| Compound | Space group | System | expt. | Theory | Theoretical direct gap E$_{g}$,dir [eV] |
|---|---|---|---|---|---|
| InGa$_{3}$N$_{4}$ | P3m1 | - | InGa3N4 (alloy, P63mc): band gap 2.55 eV (film, 105 nm, 295 K, optical transmission) | GW (G0W0 from PBE) | 1.488 |
| BO$_{2}$N | - | 2D sheet, ΔL/L$_{0}$ = +1% along the in-plane direction orthogonal to a shortest lattice vector, other dimensions clamped | - | LDA | 0.314 |
| CaIn$_{2}$Se$_{4}$ | Aem2 | - | - | HSE06@PBE | 2.267 |
| Ga$_{2}$SeS | - | 2D sheet, +2% uniaxial strain along the shortest lattice vector, other dimensions fixed | - | HSE06 | 2.806 |